First-principles data

- fergusonite LuNbO4 (space group C2/c, monoclinic): HSE calculated band-gap energy 5.29 eV
- Ca-La-Pt compound CaLa2Pt2 (space group P4/mbm, tetragonal): GGA-PBE density ρ 8.76 g/cm³, E_hull (compound itself excluded from the hull) 4 meV/atom, energy of cohesion 5.24 eV/atom, electronic density of states at the Fermi level N(E_F) 0.81 per eV per atom
- nickel aluminum oxide (NiAl3O6) (space group P1, triclinic): r²SCAN+U formation energy from the elements -2.75 eV/atom
- cesium iron palladium fluoride (CsFePdF6) (space group Imma, orthorhombic): r²SCAN+rVV10 formation energy from the elements -2.39 eV/atom
- NaB2AsO6 (space group P4_32_12, tetragonal): r²SCAN density ρ 3.61 g/cm³, E_hull (compound itself excluded from the hull) 86 meV/atom, energy of cohesion 5.36 eV/atom
- Cs-Rb-Ag-Bi compound Cs2RbAg3Bi2 (space group R-3m, rhombohedral): r²SCAN+rVV10 density ρ 6.19 g/cm³, energy of cohesion 2.42 eV/atom
- potassium zinc arsenide (KZn4As3) (space group P4/mmm, tetragonal): r²SCAN density ρ 5.01 g/cm³, energy of cohesion 2.30 eV/atom
- cesium rubidium thallium bromide (Cs2RbTlBr6) (space group Fm-3m, cubic): HSE calculated band-gap energy 2.76 eV
- sodium vanadium chloride (Na2VCl4) (space group Cmmm, orthorhombic): r²SCAN+U FM stabilisation energy with both spin configurations on a common structure -0.2 meV per magnetic atom, Δ(E_↑↓ − E_↑↑) per 1% increase in cell volume 0.01 meV per magnetic atom, FM/AFM ratio of local magnetic moment magnitudes 1.00, volume change on going from antiparallel to parallel spin order 0.01 %
- CaB6 (space group Pm-3m): GGA-PBE volume per atom 10.2 Å³/atom; vs experimental value: volume = 10.17 Å³/atom (diffraction)
- cesium cobalt oxide (Cs2CoO3) (space group C2/m, monoclinic): r²SCAN+U volume per atom 24.0 Å³/atom
- Na-Tl-In-Ga compound Na5TlIn2Ga2 (space group I-4, tetragonal): r²SCAN formation energy from the elements -0.12 eV/atom
- Pb2NiPoO6 (space group C2/m, monoclinic): r²SCAN+U volume per atom 13.5 Å³/atom
- potassium manganese oxide (KMn2O4) (space group C2/m, monoclinic): GGA-PBE largest atom-resolved magnetic moment 2.67 μ_B, volume magnetization μ_0M 0.04 T, modulus of the electron spin polarization P(E_F) 18 %, lowest energy among non-FM spin configurations, referenced to FM -11 meV per magnetic atom
- BaCaAsF (space group P4/nmm, tetragonal): r²SCAN volume per atom 26.8 Å³/atom
- nickel gallium vanadium selenide (NiGaV3Se8) (space group R3m, rhombohedral): r²SCAN calculated direct band gap 0.20 eV
- RhGe3AsP2 (space group Cm): r²SCAN formation energy from the elements -0.32 eV/atom
- SrCa2AsN (space group Pnma, orthorhombic): r²SCAN volume per atom 23.0 Å³/atom
- zinc aluminum zirconium nitride (ZnAl2ZrN4) (space group P6_3mc, hexagonal): r²SCAN total magnetic moment per atom 0.00 μB per atom
- Li2WO4 (space group Fd-3m): r²SCAN volumetric elastic modulus 73 GPa, elastic shear modulus 39 GPa, tensile modulus 99 GPa
- lithium copper oxide (LiCuO2) (space group P6_3mc, hexagonal): r²SCAN volume per atom 8.6 Å³/atom
- Y-Cu-Sn compound YCuSn (space group P3m1, trigonal): r²SCAN elastic shear modulus 48 GPa, tensile modulus 120 GPa
- S2O2Cl5 (space group R3, rhombohedral), ISPIN = 1: r²SCAN+D4 calculated band-gap energy 2.67 eV
- CsMnVO4 (space group F-43m): r²SCAN+U density ρ 3.22 g/cm³, E_hull (compound itself excluded from the hull) 37 meV/atom
- PaAl2 (space group R-3m): GGA-PBE density ρ 7.82 g/cm³, E_hull (compound itself excluded from the hull) 231 meV/atom, energy of cohesion 4.69 eV/atom, electronic density of states at the Fermi level N(E_F) 1.21 per eV per atom
- Al2SiCN2 (space group Cmc2_1, orthorhombic): r²SCAN density ρ 3.25 g/cm³, E_hull (compound itself excluded from the hull) 38 meV/atom, energy of cohesion 5.99 eV/atom
- RbSbS2 (space group C2/c, monoclinic): GGA-PBE density ρ 3.26 g/cm³, E_hull (compound itself excluded from the hull) -32 meV/atom, energy of cohesion 3.14 eV/atom
- CaMn3Si4O12 (space group Im-3, cubic): r²SCAN+U largest atom-resolved magnetic moment 4.23 μ_B, volume magnetization μ_0M 0.33 T, lowest energy among non-FM spin configurations, referenced to FM -6 meV per magnetic atom
- Li3CuW2O8 (space group R-3m): r²SCAN volume per atom 11.0 Å³/atom
- thallium copper gold sulfide (Tl2CuAuS2) (space group C2/m, monoclinic): r²SCAN+rVV10 density ρ 8.28 g/cm³, energy of cohesion 3.41 eV/atom
- LaNI (space group C2/m, monoclinic): r²SCAN volume per atom 27.6 Å³/atom
- LiEuGaS3 (space group C2/m): r²SCAN volume per atom 27.5 Å³/atom